Formula  Space group  Case  Functional  Remark  Result  observed
MnPt2Co3  C2/m  -  GGA-PBEsol  -  highest spin moment of any atom 2.897 μB  -
CsNiBr3  P63/mmc  -  r²SCAN  -  highest spin moment of any atom 1.524 μB  -
SrInVF6  P312  at the lattice parameters of CaInVF6  HSE  -  highest spin moment of any atom 1.863 μB  -
Li2SrCrO4  I-42m  -  SCAN  -  highest spin moment of any atom 1.798 μB  -
NdNi4Cu  Cmmm  -  vdW-DF2  -  highest spin moment of any atom 2.940 μB  -
Fe2Pt3Pd2  C2/m  up-up-down spin configuration  r²SCAN  -  highest spin moment of any atom 3.456 μB; relative energy ΔE (FM start = 0) 199.5 meV per Fe atom  -
Ca3Mn2FeO9  P3m1  -  HSE  -  highest spin moment of any atom 3.544 μB  -
FeOCl  P2/c  on the lattice of FeOBr  rVV10+SOC  -  highest spin moment of any atom 3.618 μB; largest magnitude of the atomic orbital moment μL 0.030 μB  -
RbCuMnTe2  I-4m2  -2.4% uniaxial strain along [001]  PBEsol+SOC  -  highest spin moment of any atom 4.147 μB; largest magnitude of the atomic orbital moment μL 0.031 μB  -
NpCuPO  P4/nmm  -  HSE  -  highest spin moment of any atom 3.069 μB  -
CrMnF6  R-3  -  HSE  -  highest spin moment of any atom 3.721 μB  -
C4H12Br4FeAs  F-43m  -  PBEsol+SOC  -  highest spin moment of any atom 3.656 μB; largest magnitude of the atomic orbital moment μL 0.068 μB  -
NdPt2Zn3  P6/mmm  -  rMS-RPBEl  -  highest spin moment of any atom 2.913 μB  -
GdCuO2  P63/mmc  -  GGA-PBEsol  -  highest spin moment of any atom 6.760 μB  -
Cs2CrV2O8  Pba2  -  r²SCAN  -  highest spin moment of any atom 1.940 μB  -
Ti4IrCo  P4/mmm  -  AM05+SOC  doubtful: the run may have ended in a false, metastable or unconverged electronic or spin state  highest spin moment of any atom 0.002 μB  -
MgV2O5  Cmcm  under an applied pressure of 12 GPa  B1WC  -  highest spin moment of any atom 1.000 μB  -
C2H8MnN2O4Te2  P21/c  at 8 GPa  PBEsol+SOC  -  highest spin moment of any atom 4.372 μB; largest magnitude of the atomic orbital moment μL 0.001 μB  -
HfVF6  I4/mmm  -  r2SCANh  -  highest spin moment of any atom 2.708 μB  -
U3O8  Cmmm  relaxed from Cmmm  GGA-PBEsol  -  highest spin moment of any atom 0.598 μB  -
Ba2LaRuO6  R-3  +1.6% uniaxial strain along [1-100]  r²SCAN  -  highest spin moment of any atom 2.099 μB; E_strain 0.902 meV per atom; uniaxial tensile stress (negative in compression) 1.623 GPa  unstrained Ba2LaRuO6 (P-1): ordered moment 1.96 μB (powder, for Ru, neutron diffraction)
Sr2FeCuO4  C2/m  at 1.5 GPa  GGA-PBEsol  -  highest spin moment of any atom 2.360 μB  -
Li2RuO3  C2/c  ordered C2 structure with 56% unlike-atom pairs  HSE  -  highest spin moment of any atom 1.574 μB  -
CmO2  Fm-3m  -1.5% equibiaxial strain in (111), other strain components zero  PBEsol+U  -  highest spin moment of any atom 6.409 μB  -